Simulation summary

Ti6O (titanium oxide) (space group P-31m), -1% biaxial strain parallel to (11-20) / HSE06 hybrid DFT / wavenumber of the lowest-lying optical phonon at the Brillouin zone centre (negative if imaginary) 176.0 cm⁻¹
Li4Ta3NbO12 (lithium tantalum niobium oxide) (space group Im-3m) / DFT (PBEsol) (remark: without LO-TO splitting) / highest-frequency Γ mode without LO–TO splitting 954 cm⁻¹
Zn4InHg3Al4 intermetallic (space group I4mm) / HSEsol+SOC (remark: doubtful) / near-Fermi-level density of states (DOS, window half-width ≈ 0.4 eV) 0.280 states/eV per atom
ScInN2 (scandium indium nitride) (space group Pmma) / HSE06 hybrid DFT / calculated band-gap energy 1.95 eV
Mo2Rh intermetallic (space group I4/mmm) / MACE-MPA-0 (machine-learned potential) / mean atomic volume 15.3 Å3/atom
CaPb2S3SrTe (space group Pm), in the SrCaSn2TeS3 lattice / r2SCAN meta-GGA / ε_s 23.1
LaRu2P2 (space group I4/mmm) / PET-OMat-S (machine-learned potential) / mean atomic volume 17.8 Å3/atom
Ti3Pt (space group Pm-3n), at 3 GPa / r2SCAN meta-GGA / near-Fermi-level density of states (DOS, window half-width ≈ 0.2 eV) 1.159 states/eV per atom
BaBe2N2 (barium beryllium nitride) (space group I4/mcm) / LAK / mean atomic volume 13.7 Å3/atom
Ca2VO4 (calcium vanadium oxide) (space group Fd-3m) / DFT (PBEsol) / near-Fermi-level density of states (DOS, window half-width ≈ 0.4 eV) 0.428 states/eV per atom / near-E_F spin polarization 95.29 % / highest spin moment of any atom 0.762 μB
CsRbHfCl4Br2 (space group I-4m2) / SevenNet-l3i5 (machine-learned potential) / mean atomic volume 35.0 Å3/atom
K4ZnSb2 (potassium zinc antimonide) (space group R-3m), +2% biaxial strain parallel to (10-10) / vdW-DF2 / calculated band-gap energy 0.54 eV
CsClF6 (space group R-3), -0.8% biaxial strain in the (0001) plane / DD-RSH-CAM+SOC / calculated smallest valence-to-conduction band gap at the same k-point 6.994 eV
Hf5Co intermetallic (space group P4/mmm) / r2SCAN+rVV10 / near-Fermi-level density of states (DOS, window half-width ≈ 0.2 eV) 1.005 states/eV per atom
CsIrTe2 (cesium iridium telluride) (space group P63/mmc) / SOGGA11 (remark: doubtful) / one-third of the trace of the high-frequency dielectric tensor 12.03 / n_avg (long-wavelength limit, mean over directions) 3.469
half-Heusler CoSbTi / r2SCAN meta-GGA / calculated smallest valence-to-conduction band gap at the same k-point 1.934 eV
CrB-type CaSi (space group Cmcm), -2% uniaxial strain along [100] / PBEsol+D3 / mean atomic volume 22.4 Å3/atom [measured: unstrained CaSi (Cmcm): volume 24.22 Å³/atom (diffraction)]
O2Po (space group Fm-3m), biaxially strained by +3% in the (001) plane, cell otherwise fixed / HSE06 hybrid DFT / calculated band-gap energy 2.31 eV
PtPd2Al intermetallic (space group I4/mcm) / r2SCAN+SOC (remark: doubtful: it includes the strain energy of another functional's geometry) / heat of formation -0.67 eV atom⁻¹
Rb2ThAu2S4 (rubidium thorium gold sulfide) (space group C2/m) / r2SCAN+SOC / calculated smallest valence-to-conduction band gap at the same k-point 1.278 eV
Sr3CuAg2As3 (strontium copper silver arsenide) (space group R32), -3% biaxial strain parallel to (10-10) / r2SCAN meta-GGA / near-Fermi-level density of states (DOS, window half-width ≈ 0.2 eV) 0.121 states/eV per atom / strain energy per atom 17.04 meV atom⁻¹ / mean in-plane stress σ_∥ (positive = tensile) -3.952 GPa
DyAlO3 (dysprosium aluminum oxide) (space group R-3c) / HSE06 hybrid DFT / total magnetic moment per atom 1.00 μ_B/atom
Ba3MgO (barium magnesium oxide) (space group Pm-3m) / AM05 / near-Fermi-level density of states (DOS, window half-width ≈ 0.2 eV) 0.935 states/eV per atom / polycrystalline shear modulus in the Voigt-Reuss-Hill approximation 11.11 GPa / VRH Young's modulus 29.94 GPa / C11 38.11 GPa / C12 30.22 GPa / C44 21.50 GPa
As2BaMnOTi (space group Pmmm) / AM05+SOC / total magnetic moment per atom 0.54 μ_B/atom
CSe2Ta2 (space group R-3m) / r2SCAN+D3(BJ) / mean atomic volume 17.3 Å3/atom
Cd2O6SbY (space group R3) / vdW-DF-cx / m_h* (harmonic average over directions) 3.160 m_0
cubic MnZrF6 (space group Fm-3m), +0.5% biaxial strain in the (001) plane / HSE06 hybrid DFT / calculated band-gap energy 5.77 eV
TiBiTe2 (space group P-6m2) / HSE06 hybrid DFT / mean atomic volume 29.3 Å3/atom
Ge3In2Na2O12Si (space group P1) / DFT-LDA / m_h* (harmonic average over directions) 2.825 m_0
F5KLiORbTi (space group Imm2) / DFT (PBEsol) / m_h* (harmonic average over directions) 3.017 m_0 / polycrystalline shear modulus in the Voigt-Reuss-Hill approximation 22.38 GPa / VRH Young's modulus 57.81 GPa / ν_H 0.292 / polycrystalline longitudinal sound velocity 4.600 km s⁻¹
Ti2Mo2N3 (titanium molybdenum nitride) (space group I4/mmm) / DFT (PBEsol) (remark: without LO-TO splitting) / highest-frequency Γ mode without LO–TO splitting 670 cm⁻¹
B1 OZn, [001] axis strained uniaxially by -1% / TPSS / mean atomic volume 9.9 Å3/atom [measured: unstrained OZn (P63mc): volume 11.90 Å³/atom (298 K, diffraction)]